Simulation summary

[SCAN+rVV10] Sb4O4SeS (Pm, monoclinic): volume = 22 Å³ per atom
[PET-OMAD-S (machine-learned potential)] CuAlTe2 (R3m): volume = 27 Å³ per atom
[vdW-DF-C09] LaBN2 (R-3m, rhombohedral), -1.5% biaxial strain in the (10-10) plane: volume = 16 Å³ per atom; vs experimental value: unstrained LaBN2 (P-1): volume = 12.64 Å³/atom (diffraction)
[r2SCAN] HfTiVN3 (P3m1, trigonal), +1.6% biaxial strain in the (0001) plane: volume = 10 Å³ per atom
[r2SCAN] Al2PAs (P-4m2, tetragonal): volume = 22 Å³ per atom
[mBEEF] Mn2C (I4/mcm): volume = 9 Å³ per atom
[HSE06] Ir2CoAl4 (R-3m, rhombohedral): volume = 14 Å³ per atom
[r2SCAN] ScAl3N4 (P3m1, trigonal), +0.5% biaxial strain in the (0001) plane: volume = 11 Å³ per atom
[r2SCAN+D3(BJ)-ATM] Cs2RbTlCl4 (I4/mmm, tetragonal), +1% uniaxial strain along [001]: volume = 39 Å³ per atom
[HSE06] Cd6SeS5 (P-62m): volume = 21 Å³ per atom
[r2SCAN] InGaAsSb (Pmm2, orthorhombic): volume = 29 Å³ per atom
[r2SCAN] Zn2Cd2OTe3 (C2, monoclinic): volume = 26 Å³ per atom
[PET-OMat-S (machine-learned potential)] Cd2Zn5S5Te2 (R3m, rhombohedral): volume = 24 Å³ per atom
[r2SCAN] Ni2GaAl (P6_3/mmc, hexagonal): volume = 13 Å³ per atom
[PBEsol+U] NdRuSi3 (I4mm) (remark: doubtful: the cell isn't fully relaxed): volume = 18 Å³ per atom
[HSE06] Ra2ZnSO6 (Fm-3m, cubic): volume = 13 Å³ per atom
[MACE-MPA-0 (machine-learned potential)] CsBrF2 (R-3m, rhombohedral): volume = 25 Å³ per atom
[HSE06] wurtz-stannite Cu2CdSiS4, at 2.5 GPa: volume = 19 Å³ per atom; vs experimental value: Cu2CdSiS4 (Pmn21) at ambient pressure: volume = 19.24 Å³/atom (diffraction)
[r2SCAN] NbNiCuAl (P-6m2, hexagonal): volume = 14 Å³ per atom
[MACE-MPA-0+D3(BJ) (machine-learned potential)] Cs2ZnMgI2Br4 (I4/mmm): volume = 33 Å³ per atom
[r2SCANh] KLaPbF6 (P3, trigonal): volume = 15 Å³ per atom
[PBEsol] Ag3In2GaTe6 (C2): volume = 32 Å³ per atom
[PBE0] InAl3Sb4 (P3m1, trigonal), +2% biaxial strain in the (11-20) plane: volume = 32 Å³ per atom
[HISS] MnRu2Sn (Fm-3m) (remark: not the ground state): volume = 15 Å³ per atom